crystal & space group & system & functional & result & lab value \\
\hline
Cu4GeP10 & R3m & - & r²SCAN & effective mass of holes in the a–b plane 0.46 m_e; hole effective mass along the c axis 0.63 m_e & - \\
Cs4PbCl6 & R-3c & - & r²SCAN+rVV10 & calculated energy band gap 4.55 eV & optical gap = 4.37 eV (optical absorption) \\
Mg2RhCu3 & R-3m & - & r²SCAN & elastic stiffness constant C11 191 GPa; elastic stiffness constant C12 79.7 GPa; elastic stiffness constant C13 83.7 GPa; elastic stiffness constant C33 202 GPa; elastic stiffness constant C44 39.7 GPa; elastic stiffness constant C14 8.3 GPa & - \\
Na2BaCeBr8 & P2/m & - & HSE06 & calculated direct band gap 1.44 eV; calculated band gap in the presence of spin-orbit coupling 1.27 eV; calculated smallest same-k valence-to-conduction gap with SOC 1.27 eV & - \\
Sr2Pt3Ga4Al & P-4m2 & - & r²SCAN & DOS at EF with SOC 0.44 per eV per atom & - \\
La4Ni2Ag3 & P2/m & - & r²SCAN & ΔHf -0.29 eV atom⁻¹ & - \\
ScIrIn & P-62m & - & r²SCAN & N(EF) 0.60 per eV per atom & - \\
HfTiMnCo & P4mm & - & r²SCAN & largest sphere-integrated spin magnetisation 1.12 μB & - \\
VCoRuRh & Pmmm & 99Ru Mössbauer spectrum & r²SCAN & Ru isomer shift relative to Ru metal 0.04 mm/s; Ru quadrupole coupling constant 0.24 mm/s; electric field gradient Vzz at Ru 3.08 ×10²¹ V/m²; Ru quadrupolar asymmetry parameter ηQ 0.95 & - \\
Mg2RuAl & P4mm & 99Ru Mössbauer spectrum & r²SCAN & Ru isomer shift relative to Ru metal -0.45 mm/s; Ru quadrupole coupling constant 0.48 mm/s; electric field gradient Vzz at Ru 6.20 ×10²¹ V/m²; Ru quadrupolar asymmetry parameter ηQ 0.00 & - \\
Y4AuGa12 & Im-3m & - & r²SCAN & bare intraband plasma frequency ħω_p 4.08 eV; lowest plasmon frequency 14.13 eV; localised surface plasmon Q factor (−ε1/ε2) for 633 nm light 0.29; solar energy absorption of an opaque layer 31 %; T_lum (film thickness 10 nm) 13 %; average interband dielectric loss factor ε″ over the 800–2500 nm band 59 & - \\
RbK5H6 & C2/m & - & r²SCAN & mean Bader effective charge QB of Rb 0.76 e; mean Bader effective charge QB of K 0.79 e; mean Bader effective charge QB of H -0.78 e & - \\
C40 tantalum disilicide & P6_222 & - & r²SCAN & electric field gradient Vzz at Ta 7.00 ×10²¹ V/m²; Ta quadrupolar asymmetry parameter ηQ 0.78; absolute value of eQV_zz/h at the tantalum nucleus 536 MHz; frequency of the uppermost Ta NQR line 107 MHz; electric field gradient Vzz at Si -2.67 ×10²¹ V/m²; Si quadrupolar asymmetry parameter ηQ 0.49 & - \\
BaAg2Au2 & I4/mmm & - & r²SCAN & Ba 5d partial density of states at the Fermi level per eV per Ba atom 0.53; Ag 4d partial density of states at the Fermi level per eV per Ag atom 0.047; Au 5d partial density of states at the Fermi level per eV per Au atom 0.058 & - \\
cobalt ultraphosphate & P2_1/c & - & r²SCAN+U & hull distance 0.0 meV per atom; density 2.82 g/cm³ & - \\
Mn2NbGa & P4/mmm & - & r²SCAN & average Bader volume per Mn atom 13.5 Å³; average Bader volume per Nb atom 15.9 Å³; average Bader volume per Ga atom 16.4 Å³ & - \\